crystal & space group & system & theory & remark & result & measured \\
\hline
tetragonal Cd2Al & I4/mmm & - & AM05 & - & mean atomic volume 20.3 Å3/atom & - \\
VMn2 & P-3m1 & - & DFT (PBEsol) & - & ΔE_f 0.08 eV per atom & - \\
tetragonal WZrC & P4_2/mcm & - & DFT-LDA & - & density of states within about 0.4 eV of the Fermi energy 0.470 states/eV per atom & - \\
CoAl2O4 & Fd-3m & - & DFT (PBEsol) & - & maximum local spin moment 2.437 Bohr magnetons & ordered moment 2.4 μB (spinel, powder, for Co, 1.6 K, zero-field 59Co NMR with measured hyperfine coupling) \\
trigonal RuNb3N4 & P3m1 & biaxially strained by +0.75% in the (0001) plane & DFT (PBEsol) & - & mean atomic volume 10.6 Å3/atom & - \\
monoclinic ordered Sn0.5Ge0.5S0.5Se0.5 & Pm & - & HSE06@PBE & - & calculated bandgap energy 0.96 eV & - \\
W4TaN5 & I4/m & at 3 GPa & DFT (PBEsol) & - & density of states within about 0.2 eV of the Fermi energy 0.407 states/eV per atom & - \\
triclinic IrMnB2P2 & P1 & - & DFT (PBEsol) & - & mean atomic volume 11.3 Å3/atom & - \\
corundum-type titanium(III) oxide & - & +1% uniaxial deformation along [11-20] & DFT (PBE) & doubtful & density of states within about 0.2 eV of the Fermi energy 0.407 states/eV per atom & - \\
tetragonal Al2AgTi & P4/mmm & external pressure of 1.5 GPa & SevenNet-0 (machine-learned potential) & without LO-TO splitting & highest Γ-point phonon frequency 287 cm-1 & - \\
hexagonal nickel(II) telluride & P6_3/mmc & in the unit cell of TiTe & DFT-LDA & - & maximum local spin moment 0.000 Bohr magnetons & - \\
monoclinic La5N4Sb & C2/m & biaxially strained by -1% in the (010) plane & DFT (PBEsol) & - & density of states within about 0.2 eV of the Fermi energy 0.185 states/eV per atom; elastic strain energy 1.552 meV per atom; half-trace of the in-plane stress tensor (compression negative) -0.979 GPa & - \\